* Ba<sub>3</sub>N<sub>2</sub> (barium nitride) (space group No. 167): r2SCAN+rVV10 shear modulus 10 GPa, Young's modulus 29 GPa
* Y<sub>2</sub>Cd<sub>14</sub>Ga<sub>3</sub> (space group No. 166): DFT-PBEsol shear modulus 20 GPa, Young's modulus 53 GPa
* BeGa<sub>2</sub>GeN<sub>4</sub> (space group No. 82): DFT-r2SCAN shear modulus 131 GPa, Young's modulus 324 GPa
* PtGeIrAsS<sub>2</sub> (space group No. 7): r2SCAN+rVV10 shear modulus 105 GPa, Young's modulus 262 GPa
* ScAl<sub>3</sub> (scandium trialuminide) (space group No. 166): DFT-r2SCAN shear modulus 74 GPa, Young's modulus 176 GPa [experiment: ScAl3 (Pm-3m): shear modulus = 68 GPa, Young's modulus = 166 GPa (295 K)]
* Ac<sub>2</sub>MgIn (space group No. 225): DFT-PBEsol shear modulus 20 GPa, Young's modulus 51 GPa
* K2(NO3)(N3) (space group Pmc21): r2SCAN+rVV10 shear modulus 14 GPa, Young's modulus 36 GPa
* Ru2TiSi (space group Fm-3m): DFT-r2SCAN shear modulus 149 GPa, Young's modulus 377 GPa
* Sr<sub>2</sub>Pb (space group No. 194): DFT-r2SCAN shear modulus 18 GPa, Young's modulus 44 GPa
* SrCaTi<sub>2</sub>Pd<sub>4</sub>Sb<sub>4</sub> (space group No. 82): DFT-r2SCAN shear modulus 41 GPa, Young's modulus 107 GPa
* Zr<sub>2</sub>TeO<sub>6</sub> (space group No. 14): r2SCAN+D4 shear modulus 51 GPa, Young's modulus 131 GPa
* Sc<sub>4</sub>Nb<sub>4</sub>MoC<sub>4</sub>N<sub>5</sub> (space group No. 164): DFT-PBEsol shear modulus 190 GPa, Young's modulus 462 GPa
* Bi<sub>2</sub>SeS<sub>2</sub> (space group No. 62): DFT-r2SCAN shear modulus 12 GPa, Young's modulus 32 GPa
* ZrN (space group P63/mmc): r2SCAN+rVV10 shear modulus 178 GPa, Young's modulus 436 GPa [experiment: ZrN (fcc, Fm-3m): Young's modulus = 510 GPa; ZrN (rock salt, Fm-3m): shear modulus = 153 GPa (average shear modulus)]
* Rb4NbInP4 (space group I222): DFT-r2SCAN shear modulus 9 GPa, Young's modulus 25 GPa
* NbON (niobium oxynitride) (space group No. 29): DFT-r2SCAN shear modulus 111 GPa, Young's modulus 287 GPa
* CaCu<sub>2</sub>SnO<sub>4</sub> (space group No. 12): DFT-r2SCAN shear modulus 37 GPa, Young's modulus 101 GPa
* Cu<sub>4</sub>AlSi (space group No. 12): DFT-r2SCAN shear modulus 50 GPa, Young's modulus 134 GPa
* ScAl<sub>2</sub>C<sub>2</sub> (space group No. 164): r2SCAN+D4 shear modulus 136 GPa, Young's modulus 323 GPa
* Pa3Rh3Sb4 (space group I-43d): DFT-r2SCAN shear modulus 58 GPa, Young's modulus 152 GPa
* InSb<sub>4</sub>Te<sub>7</sub> (space group No. 164): r2SCAN+rVV10 shear modulus 17 GPa, Young's modulus 43 GPa
* MgWMoN<sub>4</sub> (space group No. 160): DFT-r2SCAN shear modulus 216 GPa, Young's modulus 524 GPa
* Pd<sub>2</sub>CuGa (space group No. 139): DFT-PBEsol shear modulus 63 GPa, Young's modulus 171 GPa
* Cu2Pa4O11 (space group C2/c): r2SCAN+U shear modulus 43 GPa, Young's modulus 116 GPa